isoferroplatinum (FePt3) by revTPSS → formation enthalpy -0.21 eV/atom; vs experiment: formation enthalpy -82.78 kJ/mol (high-temperature direct synthesis calorimetry)
iron disilicide (Cmce) by B3LYP → net spin moment 0.00 μB/atom
cubanite (CuFe2S3) by r²SCAN → unit-cell edge length a 6.222 Å, unit-cell parameter b 11.020 Å, c 6.422 Å; vs experiment: a = 6.23, b = 11.12, c = 6.46 Å (diffraction, on the paper's own axes)
CsGdHgSe3 (Cmcm) by RPBE → formation enthalpy -1.17 eV/atom
A15 trichromium silicide by B3LYP → site-resolved spin magnetic moment of Cr 3.20 Bohr magnetons
Cs2AgBiCl6 double perovskite (Fm-3m) by HSE06 → bulk modulus K 24 GPa
Ruddlesden-Popper Sr2TiO4 (I4/mmm) by MACE-MPA-0 (a learned potential that was trained on PBE), at its own relaxed structure and not DFT's → volume 14.0 Å³ per atom; vs experiment: volume 13.58 Å³/atom (diffraction)
gadolinium hexaboride (Pm-3m) by LAK → unit-cell edge length a 4.112 Å; vs experiment: a = 4.107 Å (300 K, X-ray diffraction)
triclinic CuWO4 (P-1) by r2SCANh, Reuss's bound, as under hydrostatic pressure → bulk modulus K 92 GPa; vs experiment: bulk modulus 139 GPa (triclinic cuproscheelite, high-pressure powder x-ray diffraction)
BaYb2CuO5 (Pnma) by GGA-PBE → unit-cell edge length a 12.132 Å, unit-cell parameter b 5.634 Å, c 7.234 Å; vs experiment: a = 12.065, b = 5.615, c = 7.057 Å (diffraction, on the paper's own axes)
AlB2-type magnesium diboride by vdW-DF2 → bulk modulus K 141 GPa; vs experiment: bulk modulus 151 GPa
α-manganese molybdate (C2/m) by r2SCAN+rVV10 → atomisation energy per atom 5.63 eV/atom
c-Zr3N4 (I-43d) by HSEsol → calculated E_gap 1.54 eV; vs experiment: band gap 1.6 eV (cubic Th3P4 type, direct; spectroscopy combined with theory, soft X-ray spectroscopy)
monoclinic chromium trichloride, on the r2SCAN+U+rVV10 structure by PBEsol with its own U and V → calculated E_gap 2.50 eV; vs experiment: optical gap 3.1 eV (monoclinic layered, optical transmission)
ZrSiO4 (I41/amd) by RPBE → volume 11.4 Å³ per atom; vs experiment: volume 10.88 Å³/atom (diffraction)
Y5Sn3 (P63/mcm) by revPBE → net spin moment 0.00 μB/atom